Computed values

DFT (r2SCAN) gives the (110) surface of AuLiGa (F-43m) (14.9 Å film) a density of states within about 0.2 eV of the Fermi level of 0.436 states/eV per atom.

DFT (PBEsol) gives As at the Te position (site 2 of 2) in monoclinic CsRbIn2Te4 (C2, No. 5) (1 in 16) a net spin moment of the cell of 1 μB and a largest spin moment on one atom of 0.335 μB.

DFT (PBEsol) gives LiRuIn2 (Fm-3m) a density of states within about 0.4 eV of the Fermi level of 0.467 states/eV per atom.

LAK predicts that triclinic SnTiSiO6 (P1, No. 1) (remark: doubtful) has a hole mass (harmonic mean over directions) of 3.949 m_e.

hybrid DFT (HSE06) gives the (11-20) facet of rhombohedral Mg3ZnO4 (R-3m, No. 166) (6.0 Å film) an ionization potential of 5.80 eV.

DFT (r2SCAN) predicts that YNiSi3 (Cmmm) has a density of states within about 0.2 eV of the Fermi level of 0.247 states/eV per atom.

MACE-MPA-0 (machine-learned potential) predicts that monoclinic Ta2AsPO10 (C2, No. 5) has a transverse speed of sound in a polycrystal of 2.725 km/s and an elastic Debye temperature of 373.0 K.

Measurements on Zr3Cu4Si2 (P-62m) find a volume of 15.55 Å³/atom (diffraction). DFT (PBEsol) predicts that hexagonal Zr3Cu4Si2 (P-62m, No. 189) has a volume of 15.1 Å³ per atom.

DFT (LDA) gives monoclinic Ta3Nb2C5 (C2/m, No. 12) a density of states within about 0.4 eV of the Fermi level of 0.343 states/eV per atom.

PBE+D3(BJ) predicts that Pb at the In position (site 2 of 2) in trigonal In2Ga3AlN6 (P3m1, No. 156) (1 in 8) (remark: doubtful) has a net spin moment of the cell of 0.125 μB and a largest spin moment on one atom of 0.028 μB.

DFT (PBE) gives the (100) facet of orthorhombic zirconium titanate (Pmma, No. 51) (7.8 Å film) an electron affinity of 4.14 eV.

PBEsol+D3(BJ) gives the (001) facet of α-NaHg (5.3 Å film) a density of states within about 0.2 eV of the Fermi level of 0.384 states/eV per atom.

PBE+D3(BJ) predicts that monoclinic TaTi2SnSe8 (P2/m, No. 10) has a density of states within about 0.4 eV of the Fermi level of 0.362 states/eV per atom.

DFT (PBE) gives cubic In4PN3 (P-43m, No. 215) a volume of 18.4 Å³ per atom.

DFT (LDA) gives a (110) film of Ta (about 14 Å thick, with Ti for the outermost Ta) a density of states within about 0.2 eV of the Fermi level of 1.847 states/eV per atom and a largest spin moment on one atom of 0.004 μB.

optB88-vdW predicts that a 2D form of rhombohedral tungsten(IV) sulfide (1 layer) (remark: doubtful: it includes the strain energy of another functional's geometry) has a formation energy of -0.94 eV per atom.